Simulation summary

| compound | space group | case | functional | remark | result | expt. |
|---|---|---|---|---|---|---|
| Ag-In compound Ag7In5 | Imm2 | - | PET-OMat-S (machine-learned potential) | - | shear modulus (Hill average) 9.09 GPa; Young's modulus (Hill average) 26.03 GPa; Poisson's ratio (Hill average) 0.432; longitudinal speed of sound in a polycrystal 2.907 km/s; transverse speed of sound in a polycrystal 1.005 km/s; elastic Debye temperature 124.4 K | - |
| In2AlP2As | P3m1 | - | MACE-MPA-0 (machine-learned potential) | - | shear modulus (Hill average) 29.14 GPa; Young's modulus (Hill average) 77.05 GPa; elastic constant C11 121.0 GPa; elastic constant C12 53.59 GPa; elastic constant C13 42.68 GPa; elastic constant C33 129.4 GPa | - |
| MgZn2Se3 | Imm2 | - | MACE-MPA-0 (machine-learned potential) | - | shear modulus (Hill average) 22.06 GPa; Young's modulus (Hill average) 58.05 GPa; Poisson's ratio (Hill average) 0.316; longitudinal speed of sound in a polycrystal 4.331 km/s; transverse speed of sound in a polycrystal 2.248 km/s; elastic Debye temperature 256.7 K | - |
| hexagonal WO3 | P6/mmm | - | PBEsol | - | shear modulus (Hill average) 116.7 GPa; Young's modulus (Hill average) 289.7 GPa; elastic constant C11 390.1 GPa; elastic constant C12 92.38 GPa; elastic constant C13 32.11 GPa | - |
| Cs2 Ge1 I6 Sn1 | P4/m | - | PET-OMat-S (machine-learned potential) | - | shear modulus (Hill average) 7.12 GPa; Young's modulus (Hill average) 18.63 GPa; elastic constant C11 21.18 GPa; elastic constant C12 11.09 GPa; elastic constant C13 12.56 GPa; elastic constant C33 34.68 GPa | - |
| NaMnAs | P4/nmm | - | PET-OMat-S (machine-learned potential) | - | shear modulus (Hill average) 27.62 GPa; Young's modulus (Hill average) 67.28 GPa; Poisson's ratio (Hill average) 0.218; longitudinal speed of sound in a polycrystal 4.107 km/s; transverse speed of sound in a polycrystal 2.466 km/s; elastic Debye temperature 306.4 K | - |
| GeS2O6 | P21/c | - | PBE | - | shear modulus (Hill average) 29.50 GPa; Young's modulus (Hill average) 71.98 GPa; Poisson's ratio (Hill average) 0.220; longitudinal speed of sound in a polycrystal 5.122 km/s; transverse speed of sound in a polycrystal 3.069 km/s | - |
| La2GaYO6 | R-3 | - | MACE-MPA-0 (machine-learned potential) | - | shear modulus (Hill average) 42.94 GPa; Young's modulus (Hill average) 115.4 GPa; elastic constant C11 224.0 GPa; elastic constant C12 103.2 GPa; elastic constant C13 63.74 GPa; elastic constant C33 202.0 GPa | - |
| MnFeCoSi | F-43m | - | MACE-MPA-0 (machine-learned potential) | - | shear modulus (Hill average) 80.96 GPa; Young's modulus (Hill average) 207.5 GPa; elastic constant C11 205.5 GPa; elastic constant C12 135.1 GPa; elastic constant C44 139.9 GPa; Poisson's ratio (Hill average) 0.282 | - |
| rock-salt CrN | - | - | PET-OMat-S (machine-learned potential) | not the ground state | shear modulus (Hill average) 136.0 GPa; Young's modulus (Hill average) 332.8 GPa; elastic constant C11 452.8 GPa; elastic constant C12 74.26 GPa; elastic constant C44 108.8 GPa; Poisson's ratio (Hill average) 0.223 | Young's modulus 400 GPa (B1-NaCl); CrN (Fm-3m): C11 540 GPa (film, X-ray diffraction strain analysis of a polycrystalline coating), Poisson's ratio 0.22 (film) |
| Ce3ZrO8 | C2/m | - | PBEsol | - | shear modulus (Hill average) 84.35 GPa; Young's modulus (Hill average) 222.5 GPa; Poisson's ratio (Hill average) 0.319; longitudinal speed of sound in a polycrystal 6.703 km/s; transverse speed of sound in a polycrystal 3.455 km/s | - |
| MnRh2Ti | Fm-3m | - | PET-OMat-S (machine-learned potential) | - | shear modulus (Hill average) 40.16 GPa; Young's modulus (Hill average) 111.7 GPa; elastic constant C11 187.0 GPa; elastic constant C12 160.0 GPa; elastic constant C44 80.00 GPa; Poisson's ratio (Hill average) 0.390 | - |
| CaSrSn2Se6 (calcium strontium tin selenide) | Fm-3m | - | SevenNet-l3i5 (machine-learned potential) | - | shear modulus (Hill average) 15.64 GPa; Young's modulus (Hill average) 42.10 GPa; energy relative to the Imm2 structure 252.6 meV/atom; Poisson's ratio (Hill average) 0.346; longitudinal speed of sound in a polycrystal 3.746 km/s; transverse speed of sound in a polycrystal 1.817 km/s | - |
| C3 Ge1 Si2 | P3m1 | fixed PbSi2C3 cell | MACE-MPA-0 (machine-learned potential) | - | shear modulus (Hill average) 108.5 GPa; Young's modulus (Hill average) 225.6 GPa; elastic constant C11 305.5 GPa; elastic constant C12 41.43 GPa; elastic constant C13 -13.13 GPa; elastic constant C33 153.6 GPa | - |
| Cu-Ta compound CuTa | Pm-3m | - | PBEsol | - | shear modulus (Hill average) 42.25 GPa; Young's modulus (Hill average) 118.7 GPa; elastic constant C11 229.6 GPa; elastic constant C12 194.4 GPa; elastic constant C44 74.92 GPa; Poisson's ratio (Hill average) 0.404 | - |
| Zn8S5Se3 | P3m1 | - | Stillinger-Weber (force field) | - | shear modulus (Hill average) 30.32 GPa; Young's modulus (Hill average) 81.18 GPa; elastic constant C11 124.4 GPa; elastic constant C12 63.81 GPa; elastic constant C13 61.17 GPa; elastic constant C33 134.7 GPa | - |
| ScPbSe2I | I-4m2 | - | MACE-MPA-0 (machine-learned potential) | - | shear modulus (Hill average) 12.87 GPa; Young's modulus (Hill average) 34.55 GPa; elastic constant C11 49.65 GPa; elastic constant C12 34.00 GPa; elastic constant C13 24.04 GPa; elastic constant C33 64.54 GPa | - |
| CdVN2 | R-3m | - | MACE-MPA-0 (machine-learned potential) | - | shear modulus (Hill average) 45.54 GPa; Young's modulus (Hill average) 125.7 GPa; elastic constant C11 262.2 GPa; elastic constant C12 113.7 GPa; elastic constant C13 137.0 GPa; elastic constant C33 266.2 GPa | - |
| Hg5 S3 Se1 Te1 | Imm2 | - | Stillinger-Weber (force field) | - | shear modulus (Hill average) 19.10 GPa; Young's modulus (Hill average) 51.59 GPa; Poisson's ratio (Hill average) 0.350; longitudinal speed of sound in a polycrystal 3.226 km/s; transverse speed of sound in a polycrystal 1.549 km/s; elastic Debye temperature 172.3 K | - |
| Cd2TeS | P4/mmm | - | PET-OMat-S (machine-learned potential) | - | shear modulus (Hill average) 25.69 GPa; Young's modulus (Hill average) 66.41 GPa; elastic constant C11 86.98 GPa; elastic constant C12 38.17 GPa; elastic constant C13 31.98 GPa; elastic constant C33 102.0 GPa | - |
| Mn-Fe-Co compound MnFe2Co9 | P4/mmm | - | MEAM (force field) | - | shear modulus (Hill average) 79.61 GPa; Young's modulus (Hill average) 211.3 GPa; elastic constant C11 271.0 GPa; elastic constant C12 173.2 GPa; elastic constant C13 169.5 GPa; elastic constant C33 270.2 GPa | - |
| cubic ZnS | - | - | Stillinger-Weber (force field) | - | shear modulus (Hill average) 21.83 GPa; Young's modulus (Hill average) 59.96 GPa; elastic constant C11 104.5 GPa; elastic constant C12 66.13 GPa; elastic constant C44 23.80 GPa | shear modulus 31.5 GPa (sphalerite, 298 K, isotropic average), Young's modulus 74.5 GPa (zinc blende), C11 99.8 GPa (cubic (-43m), single crystal), C12 65 GPa (sphalerite, single crystal, 298 K), C44 46.2 GPa (cubic ZnS structure) |
| rock-salt SnSe | Fm-3m | - | AM05 | - | shear modulus (Hill average) 32.39 GPa; Young's modulus (Hill average) 80.92 GPa; elastic constant C11 141.2 GPa; elastic constant C12 9.97 GPa; elastic constant C44 19.33 GPa; Poisson's ratio (Hill average) 0.249 | SnSe (α, Pnma): shear modulus 16 GPa, Young's modulus 39 GPa, Poisson's ratio 0.22 |
| rock-salt LaAs | - | - | PBE | - | shear modulus (Hill average) 40.05 GPa; Young's modulus (Hill average) 99.85 GPa; elastic constant C11 150.9 GPa; elastic constant C12 23.03 GPa; elastic constant C44 29.01 GPa | - |